When tetragonal SnHgLiSb2 in P-4m2 is calculated with WC, the energy of formation is -0.1 eV per atom.

We ran PBEsol on trigonal Cd2SrSi2 in P-3m1 and found that its density is 5.015 g/cm³, its mean distance to the nearest neighbour is 2.747 Å, its lattice constant a is 4.464 Å, its lattice constant c is 7.073 Å and its mean distance from the Cd site to its 4 nearest neighbours is 2.655 Å.

We ran PBEsol on a sheet of HfZrVSe6 (+2% biaxial strain in its plane) and found that its net moment is 0.2 μB per atom.

We ran PET-OMAD-S (machine-learned potential) on tetragonal IrNa4O4 in I4/m (under an applied pressure of 15 GPa) and found that its lowest optical phonon at the zone centre (negative if imaginary) is 173.9 cm⁻¹.

When monoclinic Ge2SSe3 in C2 (+1% equibiaxial strain in (100)) is calculated with revPBE, the calculated smallest direct gap is 1.925 eV.

We ran PBEsol on trigonal NbTi2N3 in P-3m1 (under biaxial strain of +2.4% in the (0001) plane, other dimensions fixed) and found that its density of states within about 0.2 eV of the Fermi level is 0.461 states/eV per atom, its energy relative to the unstrained cell is 22.91 meV/atom and its mean in-plane stress, positive in tension is 15.22 GPa.

When gray selenium is calculated with HSE06, the calculated band gap is 1.6 eV. In experiments on it, the band gap is 1.8 eV (grey (trigonal)).

We ran PBE0@PBE on hexagonal AlGaIn2S6 in P-6m2 (under an applied pressure of 1 GPa) and found that its calculated band gap is 2.1 eV.

When orthorhombic Mn2Sb2Sn4O13 in Imm2 is calculated with PBE+U, the lattice constant a is 7.341 Å, the lattice constant b is 7.385 Å and the lattice constant c is 10.29 Å.

We ran PBE on NiFe in P4/nmm (+2% biaxial strain in the (110) plane) and found that its strain normal to the (110) plane is -3.101 %.

We ran r²SCAN on zinc blende niobium nitride and found that its density is 6.628 g/cm³, its mean distance to the nearest neighbour is 2.057 Å, its lattice constant a is 4.750 Å and its shortest distance from Nb to another atom is 2.057 Å. Experimentally, NbN (δ, cubic, Fm-3m) has a density of 8.3 g/cm³.

We ran PBE on W2SiGe3 in Amm2 and found that its density of states within about 0.2 eV of the Fermi level is 0.241 states/eV per atom.

We ran PBE on LiAg2Bi in Fm-3m (on the lattice of LiAg2Sb) and found that its mean Fermi velocity is 8.261 10⁵ m/s.

We ran LDA on monoclinic Al2InN3 in Cm and found that its calculated smallest direct gap is 1.592 eV.

We ran HSE03 on rhombohedral SnBeAs2 in R3m and found that its calculated smallest direct gap is 0.510 eV.

When trigonal ZnPb2S2Se in P3m1 is calculated with LDA, the volume is 23 Å³ per atom.

We ran MACE-MPA-0 (machine-learned potential) on rhombohedral AlGaN2 in R3m and found that its volume is 11 Å³ per atom.

When tetragonal SnHfPb2O6 in I4mm is calculated with MACE-MPA-0 (machine-learned potential), the energy of formation is -2.1 eV per atom.

We ran MACE-MPA-0 (machine-learned potential) on rhombohedral NbZr2HfO8 in R-3m and found that its energy of formation is -3.3 eV per atom.

We ran PBE on orthorhombic HfCa2O4 in Pbam and found that its mean electron mass is 0.66 electron masses.

We ran PBEsol+D3(BJ) on AuBiCl4 in Cmmm (at 1.5 GPa) and found that its calculated smallest direct gap is 0.949 eV.

We ran PBE on cubic BiTiBaNaO6 in F-43m (under an applied pressure of 12 GPa) and found that its lattice constant a is 7.981 Å, its density is 6.704 g/cm³ and its mean distance to the nearest neighbour is 2.121 Å.

We ran PBEsol on GeSi3O8 in C2/m (+0.75% biaxial strain in the (100) plane) and found that its lattice constant a is 8.427 Å, its lattice constant b is 5.515 Å, its lattice constant c is 4.287 Å, its density is 4.749 g/cm³, its mean distance to the nearest neighbour is 1.787 Å and its shortest distance from Si to its first shell of neighbours is 1.771 Å.

When rhombohedral GaBiN2 in R-3m is calculated with MACE-MPA-0 (machine-learned potential), the lowest optical phonon at the zone centre (negative if imaginary) is -190.2 cm⁻¹.

We ran HSE06 on orthorhombic Al2Ga2SbPAs2 in Aem2 (-4.5% equibiaxial strain in (010)) and found that its calculated band gap is 0.7 eV.

We ran rev-vdW-DF2 on monoclinic MoWTe4 in C2/m (+1.6% [001] uniaxial strain) and found that its longest distance from Mo to its first shell of neighbours is 2.747 Å and its mean transverse strain is -0.322 %.

When FeCoB2 in Pmn21 (+3% uniaxial strain along [010], other dimensions held) is calculated with PBEsol, the mean distance to the nearest neighbour is 1.959 Å, the shortest distance from Fe to its first shell of neighbours is 2.123 Å and the longest distance from Fe to its first shell of neighbours is 2.160 Å.

When hexagonal MoNiP in P-62m is calculated with MACE-MPA-0 (machine-learned potential), the volume is 13 Å³ per atom. When it is measured, the volume is 12.24 Å³/atom (diffraction).

We ran PBE on hexagonal Ni2Co2GeSi in P-6m2 and found that its energy of formation is -0.3 eV per atom.

When delafossite CuAlO2 in R-3m is calculated with r²SCAN, the lowest optical phonon at the zone centre (negative if imaginary) is 160.1 cm⁻¹.

We ran PBE+U on monoclinic Zr2MnTlF11 in C2/m and found that its net moment is 0.3 μB per atom.

When trigonal zinc silicon nitride (ZnSiN2) in P3m1 is calculated with PBE, the volume is 11 Å³ per atom.